Compound	Space group	Case	Theory	Result	lab value
ordered Cd0.5Mg0.5Te	P3m1	-	MACE-MPA-0 (machine-learned potential)	V/N 35.8 Å^3/atom	-
Zr4Nb2N3	C2/m	-	MACE-MPA-0 (machine-learned potential)	Voigt–Reuss–Hill shear modulus 85.72 GPa; VRH Young's modulus 225.3 GPa; Poisson's ratio νH in the Hill approximation 0.314; polycrystalline longitudinal elastic wave velocity vl 6.628 km s⁻¹; shear sound speed (polycrystalline) 3.450 km s⁻¹; Debye temperature (elastic) 464.1 K	-
europium(II) hydride (EuH2)	Pnma	+1.5% biaxial strain in the (001) plane, other dimensions held	SevenNet-l3i5+D3(BJ) (machine-learned potential)	E_strained − E_unstrained 2.122 meV atom⁻¹; mean in-plane stress σ∥ (positive = tensile) 1.695 GPa	-
PtOTe	P3m1	-	LDA (VWN)	mean density of states in a window of roughly ±0.2 eV centred on EF 0.103 states/eV per atom	-
Cd3PAs	P3m1	at 2 GPa	GGA-PBEsol	a-axis length 4.201 angstrom; c-axis lattice parameter 6.897 angstrom; ρ_calc 6.981 g/cc; average nearest-neighbour interatomic distance 2.689 angstrom; average nearest-neighbor distance at the 7-coordinate As site 2.795 angstrom	-
HfZr3O8	C2/m	at 8 GPa	r²SCAN	theoretical E_gap 4.01 eV	-
VFeC	P3m1	at 8 GPa	SevenNet-0 (machine-learned potential)	V/N 10.0 Å^3/atom	-
RuNi3Si4	R3	-	GGA-PBE	mean density of states in a window of roughly ±0.2 eV centred on EF 0.350 states/eV per atom	-
aluminum sulfide (Al2S3)	Cc	-	r2SCAN+rVV10	theoretical min. direct gap 3.509 eV	Al2S3 (α, P61): band gap = 4.1 eV (300 K)
SnZnSe2	P-6m2	-	PW91	reciprocal of the direction-averaged inverse hole effective mass 1.099 m_e	-
lead zirconate (PbZrO3)	Amm2	-	r²SCAN	V/N 14.7 Å^3/atom	volume = 14.36 Å³/atom (diffraction)
ordered InTe0.6S0.4	I4/mmm	-3% uniaxial strain along [100]	GGA-PBEsol	c-axis lattice parameter 29.83 angstrom; ρ_calc 6.438 g/cc; average nearest-neighbour interatomic distance 2.846 angstrom; distance from indium to the closest atom in its first coordination shell 2.653 angstrom; average lateral strain 1.098 %	-